DFT results

Task: estimate the r2SCAN meta-GGA result for LaSiP₃ (P2₁, no. 4).
Answer: net magnetic moment μ 0.00 μ_B/atom

Q: What does r2SCAN meta-GGA give for FeMnRbS₃ (C222₁, no. 20)?
A: The net magnetic moment μ is 0.00 μ_B/atom.

Task: estimate the r2SCAN meta-GGA result for ThOF2 (P63/mmc).
Answer: net magnetic moment μ 0.00 μ_B/atom

Q: What does r²SCAN+D4 give for tetraiodomethane (I4̄2m, no. 121)?
A: The net magnetic moment μ is 0.00 μ_B/atom.

Task: estimate the DFT (PBE) result for Gd3Ni2 (C2/m).
Answer: net magnetic moment μ 1.53 μ_B/atom
In experiments on Gd3Ni2 (C2/m), the net moment is 4.2 μB/atom (at 5 K, by magnetisation, on a polycrystal).

Task: estimate the r2SCAN meta-GGA result for Al₂PdLu (Cmcm, no. 63).
Answer: net magnetic moment μ 0.00 μ_B/atom

Q: What does r2SCAN meta-GGA give for WLi₄O₅ (P1̄, no. 2)?
A: The net magnetic moment μ is 0.00 μ_B/atom.

Task: estimate the r²SCAN+rVV10 result for sodium fluoroberyllate (R3, no. 146).
Answer: net magnetic moment μ 0.00 μ_B/atom